Simulation summary

Formula & Symmetry & Case & Method & Remark & Result & measured \\
\hline
Hf$_2$GaBi$_3$ & P$\bar{4}$m2, No. 115 & - & r²SCAN+rVV10 & - & DOS near E$_F$ (about ±0.2 eV) 0.418 states/eV per atom & - \\
ZnCN$_2$ & I$\bar{4}$2d, No. 122 & at 6 GPa & r²SCANh & - & calculated E$_g$ 4.91 eV & ZnCN2 (I-42d) at ambient pressure: band gap = 4.32 eV (indirect gap) \\
Ba$_2$SrSc & P4mm, No. 99 & - & DFT-PBEsol & - & volume per atom 45.0 Å^3/atom & - \\
Rb$_2$CsIrCl$_6$ & I4/m, No. 87 & - & SCAN0 & - & calculated direct band gap 4.928 eV & - \\
Hf$_2$Ta$_3$N$_4$ & P$\bar{3}$m1, No. 164 & - & r²SCAN+SOC & - & DOS near E$_F$ (about ±0.2 eV) 0.323 states/eV per atom & - \\
CdZrNi2 & P4/mmm & - & GAM & - & ΔE$_f$ -0.19 eV per atom & - \\
Ba2Ag2SeTeH2 & P4mm & - & HISS+SOC & - & softest optical mode frequency at q = 0 (negative if unstable) 48.40 cm^-1 & - \\
MgNiPtZn & F$\bar{4}$3m, No. 216 & on the lattice of MgIrPtZn & DFT (r2SCAN) & - & spin polarization near the Fermi level 13.42 %; largest on-site spin moment 0.382 Bohr magnetons & - \\
Y$_2$AsN & P4/mmm, No. 123 & at 2.5 GPa & r²SCAN+rVV10 & - & volume per atom 19.4 Å^3/atom & - \\
CaScZn$_4$ & Pmmm, No. 47 & - & DFT (r2SCAN) & - & volume per atom 18.8 Å^3/atom & - \\
Mg$_3$Sc$_4$Ir & P4/mmm, No. 123 & - & DFT (r2SCAN) & - & volume per atom 21.7 Å^3/atom & - \\
CdZn$_3$Se$_2$Te$_2$ & R3m, No. 160 & - & DFT-PBEsol & - & arithmetic mean of the Voigt and Reuss shear moduli 21.12 GPa; E$_{Hill}$ 55.81 GPa; elastic constant C$_{11}$ 82.18 GPa; elastic constant C$_{12}$ 35.90 GPa; elastic constant C$_{13}$ 33.58 GPa; elastic constant C$_{33}$ 98.18 GPa & - \\
delafossite YCuO2 & R-3m & +1.5% shear strain between [11-20] and [1-100] & DFT (r2SCAN) & - & mean nearest-neighbour (NN) spacing 1.931 Å; minimum distance from Cu to its nearest neighbors 1.817 Å; distance from copper to the furthest atom in its first coordination sphere 1.817 Å & - \\
Te$_4$O$_4$SeS$_3$ & Cm, No. 8 & - & DFT (LDA) & doubtful: it includes the strain energy of another functional's geometry & energy relative to the composition-weighted average of TeOSe and TeOS in their P21/m forms 3.924 meV per atom & - \\
Co4AlSi3 & Im-3m & - & DFT-PBEsol & - & DOS near E$_F$ (about ±0.4 eV) 0.558 states/eV per atom; spin polarization near the Fermi level -32.30 %; arithmetic mean of the Voigt and Reuss shear moduli 93.18 GPa; E$_{Hill}$ 246.2 GPa; ω$_{max}$(Γ) of the simulation cell 407.6 cm^-1; largest on-site spin moment 0.656 Bohr magnetons & - \\
LiCdPSe$_4$ & I$\bar{4}$, No. 82 & - & PET-OMat-S (machine-learned potential) & - & softest optical mode frequency at q = 0 (negative if unstable) 31.52 cm^-1 & - \\
In4Al2AsPSb4 & C2 & - & LAK & - & calculated E$_g$ 0.70 eV & - \\
SrZn$_2$GaSn & Imm2, No. 44 & - & hybrid DFT (HSE06) & - & ΔE$_f$ -0.35 eV per atom & - \\
Pb$_3$ZnSTe$_3$ & R3m, No. 160 & on the lattice of Pb3CdSTe3 & DFT-PBEsol & doubtful: the gap is so narrow that the bands may be crossed or inverted & calculated direct band gap 0.413 eV & - \\
MoRu & Pmma, No. 51 & - & HSE12s & - & DOS near E$_F$ (about ±0.2 eV) 0.889 states/eV per atom; Fermi-surface average of v$_F$ 4.213 10⁵ m/s & - \\
InGa2Si & Pmmm & - & DFT-PBEsol & - & ΔE$_f$ 0.14 eV per atom & - \\
CoAl2 & I4/mmm & - & DFT-PBEsol & - & DOS near E$_F$ (about ±0.2 eV) 0.503 states/eV per atom; Fermi-surface average of v$_F$ 3.140 10⁵ m/s; arithmetic mean of the Voigt and Reuss shear moduli 72.10 GPa; E$_{Hill}$ 186.7 GPa; elastic constant C$_{11}$ 187.8 GPa; elastic constant C$_{12}$ 155.3 GPa & - \\
CaTa$_2$O$_6$ & Imm2, No. 44 & - & DFT (LDA) & doubtful: it includes the strain energy of another functional's geometry & ΔE$_f$ -3.34 eV per atom & - \\
BaMg$_3$O$_4$ & Pm$\bar{3}$m, No. 221 & - & vdW-DF2 & - & volume per atom 14.7 Å^3/atom & - \\
NbV$_2$In$_3$ & C2/m, No. 12 & - & HISS & - & calculated E$_g$ 0.00 eV & - \\
SrCa$_3$Te$_3$S & Amm2, No. 38 & - & DFT (r2SCAN) & - & volume per atom 31.3 Å^3/atom & - \\
Ti$_2$Pt$_2$GeC & R3m, No. 160 & - & DFT (LDA) & doubtful & static dielectric constant ε$_0$ 24.1 & - \\
Hf$_3$Se$_4$Te$_2$ & C2/m, No. 12 & - & HSE06+D3(BJ) & doubtful & calculated E$_g$ 0.23 eV & - \\
MgTlAsCl$_6$ & P312, No. 149 & - & DFT-PBEsol & - & volume per atom 28.0 Å^3/atom & - \\
NbW$_3$S$_2$Se$_6$ & P3m1, No. 156 & - & GFN1-xTB (tight binding) & - & calculated E$_g$ 0.00 eV & - \\
ordered In$_{0.5}$Ga$_{0.5}$Se & C2/c, No. 15 & - & hybrid DFT (HSE06) & - & calculated E$_g$ 0.90 eV & - \\
BaAu & P6$_3$/mmc, No. 194 & - & DFT-PBEsol & - & DOS near E$_F$ (about ±0.4 eV) 0.757 states/eV per atom; arithmetic mean of the Voigt and Reuss shear moduli 7.67 GPa; E$_{Hill}$ 20.49 GPa; elastic constant C$_{11}$ 56.03 GPa; elastic constant C$_{12}$ 36.03 GPa; elastic constant C$_{13}$ 6.88 GPa & - \\